[DFT-HSE06] Cl6Cs2GaNa (Fm-3m, #225): calculated bandgap energy = 4.26 eV
[DFT-HSE06] Fe3Ni2 (C2/m, #12): calculated bandgap energy = 0.00 eV
[HISS] MoSTe (P-6m2, #187): calculated bandgap energy = 0.00 eV
[DFT-HSE06] C4N2Nb3Ti3 (P4mm, #99): calculated bandgap energy = 0.00 eV
[WC] Ti2FeIr2PdAl2 (P-4m2): calculated bandgap energy = 0.00 eV
[DD-r2SCANH] F6SrZn2 (C2/m, #12), -1.2% biaxial strain in the (001) plane: calculated bandgap energy = 10.68 eV
[DFT-HSE06] BaS2 (Immm, #71), +3.6% biaxial strain in the (010) plane: calculated bandgap energy = 2.06 eV; vs lab value: BaS2 (C2/c): band gap 2.72 eV (nanostructure, diffuse reflectance)
[MGGAC] 2H delafossite AlCuO2, -0.8% biaxial strain in the (10-10) plane: calculated bandgap energy = 2.39 eV
[DFT-r2SCAN] Be5Se2Te3 (I-4m2, #119): calculated bandgap energy = 2.33 eV
[DFT-HSE06] InAlSb2 (R3m): calculated bandgap energy = 1.07 eV
[OFR2] MnRu (P4/mmm, #123): calculated bandgap energy = 0.00 eV
[DFT-r2SCAN] Al3Pd2Ru (P4/mmm, #123): calculated bandgap energy = 0.00 eV
[HSEsol] 1T-Te2V: calculated bandgap energy = 0.00 eV
[DSH] MgO2Zn (P4/mmm, #123), 1 + 1 superlattice: calculated bandgap energy = 4.71 eV; vs lab value: Mg0.5Zn0.5O (alloy): band gap 4.5 eV (film, metastable solid solution)
[B1WC] β-Li3N: calculated bandgap energy = 2.36 eV; vs lab value: Li3N (P6/mmm): band gap 2.2 eV (300 K)
[HSE06+D3(BJ)] HgSe (Pnma, #62): calculated bandgap energy = 0.84 eV; vs lab value: HgSe (F-43m): band gap 0.0 eV (zero-gap material)
[optB86b-vdW] AlNb4 (I4/m, #87): calculated bandgap energy = 0.00 eV
[DFT (LDA)] YNiLiSi2 (I-4m2): calculated bandgap energy = 0.00 eV
[GAM] AsCs2SbZn2 (P-6m2, #187): calculated bandgap energy = 0.00 eV
[SCAN] CsCl-type CuPd, at 4 GPa: calculated bandgap energy = 0.00 eV; vs lab value: CuPd (Pm-3m) at ambient pressure: band gap 0 eV (metallic, no gap)
[DFT-HSE06] CoCu4Ni (P2/m, #10): calculated bandgap energy = 0.00 eV
[DFT-PBEsol] MoTa2W3 (P4/mmm): calculated bandgap energy = 0.00 eV
[HSE12s+SOC] Al5Cu3 (P2/m, #10): calculated bandgap energy = 0.00 eV
[DFT (LDA)] Ca4F4SeTe (Cmmm, #65), +2% biaxial strain in the (001) plane: calculated bandgap energy = 1.98 eV